WHfO₅ (space group No. 38) by PET-OMat-S (machine-learned potential) (remark: without LO-TO splitting) -> highest zone-center phonon 863 cm⁻¹
wurtzite GaSb (space group No. 186) by PBEsol+D3 (remark: without LO-TO splitting) -> highest zone-center phonon 227 cm⁻¹; vs experimental value: GaSb (zinc blende, F-43m): highest zone-centre phonon 225.6 cm⁻¹ (Raman scattering)
Cs₂GeF₆ (space group No. 225), at the lattice parameters of Cs₂SiF₆ by DFT-r2SCAN (remark: without LO-TO splitting) -> highest zone-center phonon 600 cm⁻¹; vs experimental value: unstrained Cs2GeF6 (Fm-3m): highest zone-centre phonon 614 cm⁻¹ (powder, Raman)
GaIn₃NAs₃ (space group No. 25) by DFT-r2SCAN (remark: without LO-TO splitting) -> highest zone-center phonon 404 cm⁻¹
Al₃In₂P₄As (space group No. 160) by DFT-r2SCAN (remark: without LO-TO splitting) -> highest zone-center phonon 465 cm⁻¹
Ga2Al2N3Sb (space group P3m1) by PET-OMat-S (machine-learned potential) (remark: without LO-TO splitting) -> highest zone-center phonon 699 cm⁻¹
ordered AlP₀.₃₇₅As₀.₆₂₅ (space group No. 6), -3.6% [001] uniaxial strain, lateral dimensions fixed by DFT-PBEsol (remark: without LO-TO splitting) -> highest zone-center phonon 456 cm⁻¹
AgO4I (space group I-42m), -2% biaxial strain in the (001) plane by vdW-DF (remark: without LO-TO splitting) -> highest zone-center phonon 650 cm⁻¹
AlBN₂ (space group No. 187), at p = 1.5 GPa by PBE+D3(BJ) (remark: without LO-TO splitting) -> highest zone-center phonon 1242 cm⁻¹
hexagonal-diamond Ge by GFN1-xTB (tight binding) (remark: without LO-TO splitting) -> highest zone-center phonon 230 cm⁻¹; vs experimental value: highest zone-centre phonon 299 cm⁻¹ (4-layer polytype, powder, Raman)
Zn₂Cd₄S₃Se₃ (space group No. 156) by PET-OMAD-S+D3(BJ) (machine-learned potential) (remark: without LO-TO splitting) -> highest zone-center phonon 315 cm⁻¹
ZrSiS (space group No. 129) by DFT-PBE (remark: without LO-TO splitting) -> highest zone-center phonon 344 cm⁻¹; vs experimental value: highest zone-centre phonon 347 cm⁻¹ (tetragonal PbFCl-type, single crystal, 300 K, Raman spectroscopy)
AlGa₂P₃ (space group No. 156), at the lattice parameters of Ga₂AlAs₃ by PET-OMat-S (machine-learned potential) (remark: without LO-TO splitting) -> highest zone-center phonon 373 cm⁻¹
Ru₂Mo₂CN₃ (space group No. 156) by MACE-MPA-0 (machine-learned potential) (remark: without LO-TO splitting) -> highest zone-center phonon 520 cm⁻¹
Li3Pb (space group Fm-3m) by DFT-PBEsol (remark: without LO-TO splitting) -> highest zone-center phonon 345 cm⁻¹
CoVSi (space group No. 216), +3% [001] uniaxial strain, lateral dimensions fixed by PET-OMat-S+D3(BJ) (machine-learned potential) (remark: without LO-TO splitting) -> highest zone-center phonon 365 cm⁻¹